{"compound": "SrBiO3", "space_group": "#146", "method": "r²SCAN", "remark": "signs depend on the cell's orientation", "Pockels coefficient (r41) [pm/V]": 3.47, "Pockels coefficient (r33) [pm/V]": 2.84, "Pockels coefficient (r51) [pm/V]": -1.91, "Pockels coefficient (r22) [pm/V]": -0.68, "Pockels coefficient (r11) [pm/V]": -0.66, "Pockels coefficient (r13) [pm/V]": -0.66}
{"compound": "AgMoO3F", "space_group": "#11", "system": "p-type conduction", "method": "HSE06 + spin-orbit coupling", "Seebeck coefficient at 900 K (doping 1e+18 per cm³) [μV/K]": 857, "Seebeck coefficient at 900 K (doping 1e+19 per cm³) [μV/K]": 658, "Seebeck coefficient at 900 K (doping 1e+20 per cm³) [μV/K]": 460, "Seebeck coefficient at 900 K (doping 1e+21 per cm³) [μV/K]": 261}
{"compound": "ZnTi(BO3)2", "space_group": "#14", "system": "at 600 K", "method": "r²SCAN", "frequency below which heat is carried in 100 nm grains (50%) [cm-1]": 123, "frequency below which heat is carried in 100 nm grains (90%) [cm-1]": 527}
{"compound": "delafossite AgInO2", "space_group": "R-3m", "method": "r²SCAN", "rms displacement along one axis at 298 K (Ag) [Å]": 0.120, "rms displacement along one axis at 298 K (In) [Å]": 0.076, "rms displacement along one axis at 298 K (O) [Å]": 0.083}
{"compound": "Ba2RhO3F", "space_group": "P4/nmm", "method": "r²SCAN", "mean phonon frequency (Ba) [cm-1]": 108, "mean phonon frequency (Rh) [cm-1]": 217, "mean phonon frequency (O) [cm-1]": 355, "mean phonon frequency (F) [cm-1]": 170}
{"compound": "CsYbCoS3", "space_group": "#63", "system": "at 300 K", "method": "r2SCAN+rVV10", "frequency below which heat is carried in 100 nm grains (50%) [cm-1]": 57, "frequency below which heat is carried in 100 nm grains (90%) [cm-1]": 113}
{"compound": "BeZnGe2As4", "space_group": "#121", "system": "at 300 K", "method": "r²SCAN", "lattice thermal conductivity within one 100 nm grain (a) [W/(m K)]": 11, "lattice thermal conductivity within one 100 nm grain (b) [W/(m K)]": 11, "lattice thermal conductivity within one 100 nm grain (c) [W/(m K)]": 7.7}
{"compound": "BaHf(PO4)2", "space_group": "P-3m1", "system": "electrons", "method": "HSE06 + spin-orbit coupling", "Seebeck coefficient at 600 K (doping 1e+18 per cm³) [μV/K]": -552, "Seebeck coefficient at 600 K (doping 1e+19 per cm³) [μV/K]": -356, "Seebeck coefficient at 600 K (doping 1e+20 per cm³) [μV/K]": -172, "Seebeck coefficient at 600 K (doping 1e+21 per cm³) [μV/K]": -42}
{"compound": "CdS", "space_group": "#186", "system": "p-type conduction", "method": "r2SCAN + spin-orbit coupling", "Seebeck coefficient at 300 K (doping 1e+18 per cm³) [μV/K]": 584, "Seebeck coefficient at 300 K (doping 1e+19 per cm³) [μV/K]": 388, "Seebeck coefficient at 300 K (doping 1e+20 per cm³) [μV/K]": 203, "Seebeck coefficient at 300 K (doping 1e+21 per cm³) [μV/K]": 62}
{"compound": "mullite-type YMn2O5", "method": "r2SCAN+U", "remark": "without LO-TO splitting", "highest zone-center phonon frequency [cm-1]": 716}
{"compound": "NaGaH4", "space_group": "#63", "method": "r²SCAN", "mean phonon frequency (Na) [cm-1]": 126, "mean phonon frequency (Ga) [cm-1]": 125, "mean phonon frequency (H) [cm-1]": 1014}
{"compound": "TiFeRuGe", "space_group": "#216", "method": "r²SCAN", "mean longitudinal polar phonon [meV]": 43}
{"compound": "Sr2InMoO6", "space_group": "#14", "method": "r2SCAN+U", "vibrational free energy (50 K) [meV/atom]": 56, "vibrational free energy (100 K) [meV/atom]": 54, "vibrational free energy (200 K) [meV/atom]": 43, "vibrational free energy (298 K) [meV/atom]": 23, "vibrational free energy (600 K) [meV/atom]": -75, "vibrational free energy (1000 K) [meV/atom]": -263}
{"compound": "Ba3YIrO6", "space_group": "#167", "method": "r²SCAN", "highest phonon frequency [cm-1]": 563, "highest longitudinal phonon frequency at gamma [cm-1]": 563, "mean phonon frequency [cm-1]": 268, "Debye temperature of the mean phonon frequency [K]": 514, "widest phonon gap [cm-1]": 0, "zero point energy [meV/atom]": 49.8}
{"compound": "CuAlSeS", "space_group": "#9", "method": "r²SCAN", "mean phonon frequency (Cu) [cm-1]": 115, "mean phonon frequency (Al) [cm-1]": 318, "mean phonon frequency (Se) [cm-1]": 164, "mean phonon frequency (S) [cm-1]": 279}
{"compound": "SrCu2Ga", "space_group": "#166", "method": "r²SCAN", "mean on site force constant (Sr) [N/m]": 50, "mean on site force constant (Cu) [N/m]": 89, "mean on site force constant (Ga) [N/m]": 107}
{"compound": "YPt2In", "space_group": "#194", "method": "r²SCAN", "mean phonon frequency (Y) [cm-1]": 140, "mean phonon frequency (Pt) [cm-1]": 90, "mean phonon frequency (In) [cm-1]": 131}
{"compound": "BiHfSbO6", "space_group": "P-31c", "method": "r²SCAN", "remark": "without LO-TO splitting", "highest zone-center phonon frequency [cm-1]": 655}
{"compound": "Mg3Nb2O8", "space_group": "C2/m", "method": "r²SCAN", "strongest infrared line [cm-1]": 642, "strongest infrared line's intensity [km/mol]": 1913, "total infrared intensity [km/mol]": 9859, "highest polar longitudinal frequency [cm-1]": 881}
{"compound": "ZnSnF4", "space_group": "#2", "method": "HSE", "electronic permittivity": 3.02, "refractive index": 1.74, "birefringence": 0.095, "reflectance below the gap": 0.073, "electronic polarisability [Å³ per formula unit]": 7.85}
{"compound": "R-phase BiFeO3", "experiment": "bulk modulus 100 GPa (powder, synchrotron XRD in a diamond anvil cell at room temperature)", "method": "r2SCAN+U", "highest mode slope [cm-1/GPa]": 5.4, "highest mode Gruneisen parameter": 0.89, "least Gruneisen parameter of modes from 50 cm-1": -0.73, "bulk modulus [GPa]": 107}
{"compound": "V6SnSb", "space_group": "#200", "method": "PBEsol + spin-orbit coupling", "highest phonon energy [meV]": 34}
{"compound": "Mn3TiO8", "space_group": "#186", "system": "at 300 K", "method": "r2SCAN+U", "cubic forces at classical thermal displacements percent of harmonic": 13, "four phonon percent of heat carrying phonons scattering": 2, "tunnelling percent of conductivity": 2}
{"compound": "stannite-type Cu2CdSnSe4", "method": "r²SCAN", "mean phonon frequency [cm-1]": 133, "Debye temperature of the mean phonon frequency [K]": 254, "widest phonon gap [cm-1]": 19, "zero point energy [meV/atom]": 24.7, "isochoric specific heat at 298 K [J/(g K)]": 0.284}